Computed values

When monoclinic MgBe2S3 in No. 9 is calculated with a hybrid's calculation of manganese's light (HSE06 ΔSCF on r2SCAN+U's structure, scaled to measurement), the luminescence energy of divalent manganese is 2.04 eV.

We ran a hybrid's calculation of manganese's light (HSE06 ΔSCF on r2SCAN+U's structure, scaled to measurement) on Mg3ZnO4 in R-3m and found that its luminescence energy of divalent manganese is 1.71 eV.

When orthorhombic SrZnO2 in No. 62 is calculated with a hybrid's calculation of manganese's light (HSE06 ΔSCF on r2SCAN+U's structure, scaled to measurement), the luminescence energy of divalent manganese is 2.13 eV.

When Li2Ag3Zn2AlF12 in I41/a is calculated with a hybrid's calculation of manganese's light (HSE06 ΔSCF on r2SCAN+U's structure, scaled to measurement), the luminescence energy of divalent manganese is 2.15 eV.